DFT results

CsBi2ClF6 (Pnnm) / r²SCAN+rVV10 / energy of formation: -2.57 eV/atom
K2TiS3 (Cmcm) / at 0 K, the Pockels tensor / largest clamped Pockels coefficient r: 0.00 pm/V / clamped n³r over the permittivity along the field in the best direction: 0.00 pm/V / largest clamped n³r: 0.00 pm/V
Se6Br2 (C2) / r²SCAN+rVV10 / theoretical band gap: 1.23 eV
Au2CdIn2 (P6_3/mmc) / r²SCAN / share of sunlight that a flat surface absorbs: 19 % / plasmonic quality −ε1/ε2 at 633 nm: 1.32 / reflectance at 633 nm: 79 % / transmittance of daylight through a film 10 nm thick: 22 %
CsIF (I4/mmm) / r²SCAN+rVV10 / density: 4.66 g/cm³ / energy above competing phases: 6 meV/atom / cohesive energy: 3.01 eV/atom
KSr2GaTe4 (I-42m) / HSE / energy of formation: -1.29 eV/atom
Pd2PtTl2In (Cmmm) / r²SCAN / density: 12.10 g/cm³ / energy above competing phases: 44 meV/atom / cohesive energy: 3.73 eV/atom / states at Fermi level: 0.37 per eV per atom
LuSe2S (Cmcm), wavelength: 633, thickness: 10 / r²SCAN / least plasma energy over polarisations: 0.29 eV / width of the clear window above the lowest plasmon: 0.00 eV / reflectance at 633 nm: 69 % / plasmonic quality −ε1/ε2 at 633 nm: 4.42 / lightness L*: 86 / redness a*: -6
α-gallium germanium telluride / r²SCAN+D4 / density: 5.37 g/cm³ / energy above competing phases: -3 meV/atom; vs experimental value: density 5.3 g/cm³ (rhombohedral, directly measured, below X-ray density)
Sr3PbSe4 (I4/mmm) / r²SCAN+rVV10 / volume: 30.1 Å³/atom
Sr2CaC3S (P2_1/m), without spin polarization / r²SCAN / energy of formation: -0.80 eV/atom
barium tellurite (R3m) / PBE, averaged at 300 K / mean hole mass: 0.26 mₑ
Zr3AlC2 MAX phase (P6_3/mmc) / PBEsol, quasi-harmonic to first order / mean linear thermal expansion at 300 K by PBEsol: 6.7 10⁻⁶/K / mean linear thermal expansion from 300 to 1000 K by PBEsol: 7.5 10⁻⁶/K / mean Grüneisen parameter at 300 K by PBEsol: 1.38 / thermal pressure coefficient at 300 K by PBEsol: 2.96 MPa/K; vs experimental value: linear thermal expansion coefficient 9.5 10⁻⁶/K (polycrystal, along c, 298 to 673 K, variable-temperature XRD)
Ac2Al2I (P6_3/mmc) / r²SCAN+rVV10 / net moment: 0.00 μB/atom
LiInSnSe4 (I-4) / HSE / theoretical least direct gap: 2.26 eV
Li2ZnGa3 (R-3m) / r²SCAN / share of sunlight that a flat surface absorbs: 23 % / plasmonic quality −ε1/ε2 at 300 nm: 0.97 / reflectance at 300 nm: 63 % / transmittance of daylight through a film 10 nm thick: 16 % / contrast of the reflectance between polarisations at 300 nm: 7 points
LiAgSe (P4/nmm) / r²SCAN / volume: 19.6 Å³/atom
CdBrCl (Pnma) / the Bethe-Salpeter equation (on r²SCAN's bands) / binding energy of the lowest singlet exciton by the Bethe-Salpeter equation: 0.412 eV / height of the first bright exciton above the lowest singlet: 70 meV / total oscillator strength of the first bright exciton: 0.59 per nm³ / best-polarised oscillator strength of the first bright exciton: 1.8 per nm³
BaLa2S4 (I-42d) / HSE / theoretical band gap: 3.04 eV
In2ONCl (R-3m) / r²SCAN+rVV10 / mean electron mass: 0.25 m_e
Mg2Pt2Sn (P-3m1) / r²SCAN / volume: 19.1 Å³/atom
PtOsO4 (Cmmm) / r²SCAN / net moment: 0.00 μB/atom
TiBH (R-3m) / r²SCAN / phonon-limited resistivity at 300 K along the best direction in r2SCAN: 8.37 μΩ cm / ratio of the highest to the lowest resistivity by direction in r2SCAN: 1.11 / phonon-limited resistivity at 77 K by Ziman's formula: 0.40 μΩ cm / rise of the phonon-limited resistivity with temperature at 300 K in r2SCAN: 0.51 % per K / Drude lifetime of the electrons at 300 K in r2SCAN: 42.1 fs / plasma energy in r2SCAN: 3.66 eV
AsTeCl (C2/m) / HSE / theoretical least direct gap: 1.54 eV